elemental silicon (C2/m) was studied in modified Tersoff (force field), where its lowest optical phonon at the zone centre (negative if imaginary) equals 76.87 cm⁻¹.

B1 hafnium(III) nitride was studied in LDA, where its density of states within about 0.2 eV of the Fermi level equals 0.292 states/eV per atom, its mean Fermi velocity equals 11.28 10⁵ m/s, its shear modulus (Hill average) equals 180.9 GPa, its Young's modulus (Hill average) equals 454.4 GPa, its elastic constant C11 equals 697.5 GPa and its elastic constant C12 equals 116.6 GPa. Measurements on it find a shear modulus of 202 GPa (cubic), a Young's modulus of 411 GPa (rock salt), a C11 of 679 GPa (rock salt) and a C12 of 119 GPa (295 K, neutron scattering).

InGa6AlN8 (Cm) (+3% uniaxial deformation along [100], cell otherwise fixed) was studied in PBEsol+D3(BJ), where its mean electron effective mass equals 0.15 electron masses.

Within SevenNet-0 (machine-learned potential), CoCuAl2 (P4/mmm) (remark: doubtful: it relaxed to a cell whose proportions differ from the given one's by over 8%) is found to have a shear modulus (Hill average) of 36.86 GPa, a Young's modulus (Hill average) of 102.3 GPa, an elastic constant C11 of 216.9 GPa, an elastic constant C12 of 103.7 GPa, an elastic constant C13 of 138.0 GPa and an elastic constant C33 of 171.8 GPa.

Within MACE-MPA-0 (machine-learned potential), HgZn5S5Te (P3m1) is found to have an elastic constant C44 of 14.18 GPa, a Poisson's ratio (Hill average) of 0.352, a longitudinal speed of sound in a polycrystal of 4.093 km/s, a transverse speed of sound in a polycrystal of 1.956 km/s and an elastic Debye temperature of 232.8 K.

Within r2SCAN+rVV10, YSc2AlN4 (P2/m) is found to have a shear modulus (Hill average) of 140.1 GPa, a Young's modulus (Hill average) of 342.2 GPa, a Poisson's ratio (Hill average) of 0.221, a longitudinal speed of sound in a polycrystal of 9.122 km/s and a transverse speed of sound in a polycrystal of 5.457 km/s.

A sheet of Ti2S3Se (-2% uniaxial strain along a shortest lattice vector) was studied in r2SCAN, where its electron affinity equals 5.85 eV.

Within PBE, GeTiO4 (P-421m) (-0.8% biaxial strain in the (001) plane) is found to have a hole mass (harmonic mean over directions) of 1.681 m_e, an energy relative to the unstrained cell of 1.527 meV/atom and a mean in-plane stress, positive in tension of -2.668 GPa.

calcium pyroniobate (Cmc2_1) was studied in SevenNet-l3i5 (machine-learned potential), where its shear modulus (Hill average) equals 46.39 GPa, its Young's modulus (Hill average) equals 120.5 GPa, its Poisson's ratio (Hill average) equals 0.299, its longitudinal speed of sound in a polycrystal equals 6.207 km/s, its transverse speed of sound in a polycrystal equals 3.321 km/s and its elastic Debye temperature equals 463.0 K.

Within r2SCAN, Ga6P2As3Sb (Cm) (+6.75% shear strain between [100] and [010]) is found to have a mean distance to the nearest neighbour of 2.413 Å, a shortest distance from P to its first shell of neighbours of 2.356 Å and a longest distance from P to its first shell of neighbours of 2.460 Å.

Within PBEsol, V6GaSn (Pm-3) (spins antiparallel between neighbouring (111) planes) is found to have a volume of 14.0 Å³ per atom.

GeWO5 (Pmma) was studied in PBE (remark: doubtful), where its density of states within about 0.4 eV of the Fermi level equals 0.173 states/eV per atom.

Within PET-OMAD-S (machine-learned potential), K2TaNbO6 (Pmm2) is found to have a volume of 12.7 Å³ per atom.

Within PBE, GeSi7 (P-43m) (-3.6% biaxial strain in the (001) plane, other dimensions held) (remark: without LO-TO splitting) is found to have a highest zone-center phonon frequency of 533 cm⁻¹.

Mg2SO (P4/mmm) (-1% biaxial strain parallel to (001)) was studied in PBEsol, where its volume equals 13.6 Å³ per atom.

trigonal tellurium (P3_121) (+1% biaxial strain parallel to (0001)) was studied in PBE, where its computed band gap equals 0.25 eV. Measurements on unstrained Te (P3121) find a band gap of 0.33 eV (0 K).

Within PBE+D3(BJ), trigonal elemental selenium (P3_221) (-2.4% biaxial strain parallel to (10-10)) (remark: without LO-TO splitting) is found to have a highest zone-center phonon frequency of 211 cm⁻¹. In experiments on unstrained Se (trigonal, P3121), the highest zone-centre phonon is 233 cm⁻¹ (vibrational spectroscopy).

Within LDA, RhCo4Ni (P3m1) (at 6 gigapascals) is found to have a density of states within about 0.2 eV of the Fermi level of 1.351 states/eV per atom, a spin polarisation near the Fermi level of -33.22 % and a largest spin moment on one atom of 1.625 μB.

Within PBE, Pb2Sn4SSe5 (Cm) (-1.5% uniaxial strain along [001]) is found to have an energy relative to the unstrained cell of 0.557 meV/atom and a uniaxial stress, positive in tension of -0.429 GPa.

Within GFN1-xTB (tight binding), titanium(IV) oxide (P3_121) (-1% biaxial strain parallel to (0001)) is found to have a computed smallest direct gap of 3.206 eV. Measurements on unstrained TiO2 (anatase, I41/amd) find a smallest direct gap of 3.5 eV.

Within PBE, NbFeAl (Cm) is found to have a formation energy of -0.32 eV per atom.

Within LDA, CsO (Immm) (at 2 GPa) is found to have a lowest optical phonon at the zone centre (negative if imaginary) of 84.34 cm⁻¹.

Within PET-OMat-S+D3(BJ) (machine-learned potential), Be3B2O6 (P4_2/mnm) (-2% [100] uniaxial strain) is found to have an energy relative to the unstrained cell of 2.038 meV/atom and a uniaxial stress, positive in tension of -4.621 GPa.

dimagnesium stannide (Fm-3m) (in the Mg2Ge lattice) was studied in PBEsol, where its longitudinal speed of sound in a polycrystal equals 5.597 km/s, its transverse speed of sound in a polycrystal equals 2.943 km/s and its elastic Debye temperature equals 352.3 K.

Li2NbOsSe6 (R3) was studied in PBE, where its computed band gap equals 0.00 eV.

GeSiP2 (P3m1) (at 1 GPa) was studied in HSE06, where its computed band gap equals 1.37 eV.

SrCa2F6 (P-3m1) was studied in PBE, where its elastic Debye temperature equals 432.8 K.

Within PBEsol, ordered Ga0.5Al0.5N (Pmn2_1) (+3% biaxial strain parallel to (100)) is found to have a hole mass (harmonic mean over directions) of 0.546 m_e, an energy relative to the unstrained cell of 23.72 meV/atom and a mean in-plane stress, positive in tension of 11.45 GPa.

TaWMo2C4 (P-6m2) (+3% [1-100] uniaxial strain) was studied in PBEsol, where its volume equals 12.1 Å³ per atom.

Within PBEsol, ThRu3Si2 (P6/mmm) (+3% biaxial strain parallel to (11-20)) is found to have a volume of 16.6 Å³ per atom.

cubic Ag2O (Pn-3m) was studied in PBE, where its shear modulus (Hill average) equals 1.69 GPa, its Young's modulus (Hill average) equals 5.04 GPa, its elastic constant C11 equals 73.53 GPa, its elastic constant C12 equals 68.82 GPa, its elastic constant C44 equals 1.36 GPa and its Poisson's ratio (Hill average) equals 0.488.

Within LAK, a sheet of Zr2SnPtSe8 is found to have an ionization potential of 5.74 eV.